barium monoaluminate (space group P6₃22)
functional: r²SCAN+rVV10
density: 4.11 g/cm³
energy above competing phases: -13 meV/atom
cohesive energy: 6.38 eV/atom
observed: BaAl2O4 (P63): density 3.99 g/cm³

chalcopyrite CdSnP2 (space group I-42d)
functional: Boltzmann equation in r²SCAN+rVV10
ratio of the best direction's lattice thermal conductivity to the worst's at 300 K by the Boltzmann equation in r2SCAN: 1.02
lattice thermal conductivity in its worst direction at 300 K by the Boltzmann equation in r2SCAN: 16.57 W/(m K)
mean width of the phonons, as a share of their frequency, in r2SCAN with dispersion forces at 300 K: 0.5 %
mean lattice thermal conductivity at 300 K by the Boltzmann equation in r2SCAN: 16.69 W/(m K)
observed: thermal conductivity 14 W/(m K) (chalcopyrite, 300 K)

BaY₂ZnO₅ (space group Pnma)
functional: HSE06 hybrid DFT
computed band gap: 4.72 eV

LaCrSbO₆ (space group Cc)
functional: HSE06 hybrid DFT
free path beyond which half of the heat is carried at 300 K by the Boltzmann equation in HSE06: 23.7 nm
share of the heat-carrying phonons' scattering that is by four-phonon collisions at 300 K by the Boltzmann equation in HSE06: 4.6 %

KCO₂N₅ (space group P2₁/c)
functional: r2SCAN meta-GGA
density: 2.01 g/cm³
energy above competing phases: 636 meV/atom
cohesive energy: 4.37 eV/atom

HfCu6Al6 (space group Immm)
functional: r2SCAN meta-GGA
volume: 13.7 Å³/atom

CaTiGe₂O₆ (space group P2₁/c)
functional: HSE06 hybrid DFT
computed band gap: 3.29 eV

LiTlSnO4 (space group Pmc21)
functional: HSE06 hybrid DFT
lattice thermal conductivity in its best direction at 300 K by the Boltzmann equation in HSE06: 7.78 W/(m K)

scheelite-type strontium molybdate
functional: r²SCAN+rVV10
bulk modulus: 78 GPa
observed: bulk modulus 73 GPa (from elastic constants compiled in Landolt-Börnstein)

Ag₂TeS₂ (space group C2/m)
functional: r²SCAN+rVV10
ratio of the second-greatest to the greatest of the three principal plasma energies: 0.95
share of sunlight that a flat surface absorbs: 63 %
transmittance of daylight through a film 200 nm thick: 0.00 %
plasmonic quality −ε1/ε2 at 555 nm: 0.00
reflectance at 555 nm: 40 %
contrast of the reflectance between polarisations at 555 nm: 31 points

Pb₂Te₃ (space group C2/c), (100) surface plane
functional: r²SCAN+rVV10
surface energy: 0.40 J/m2

Ti₃SnO₈ (space group P2)
functional: a calculation of effective masses (r²SCAN on HSE06's structure, without spin-orbit coupling)
density-of-states mass of the electrons: 1.94 mₑ
density-of-states mass of the holes: 3.48 mₑ
mean hole mass: 3.48 mₑ
electrons' least distance to the next band, among the states near their edge: 0.32 eV
electron mass in the lightest direction: 0.98 mₑ
electron mass in the heaviest direction: 3.86 mₑ

Ni₂CrSe₄ (space group C2/m), gap: HSE06, wavelength: 365, period: 100, width: 30, height: 150
functional: Meep, on r²SCAN
wire-grid extinction ratio at 365 nm: 21.2 dB
wire-grid transmittance at 365 nm: 65 %

BiGaTeO₆ (space group P312)
functional: DFT (PBEsol)
bulk modulus: 144 GPa

Zr₄In₂N (space group I4₁/amd)
functional: Meep, on r²SCAN
wire-grid extinction ratio at 193 nm: 19.8 dB
wire-grid transmittance at 193 nm: 32 %

BeCdGe₂As₄ (space group I4̄)
functional: ensemble Monte Carlo (on r²SCAN's valleys corrected by HSE06)
drift velocity of electrons at 100 kV/cm: 0.60 10⁷ cm/s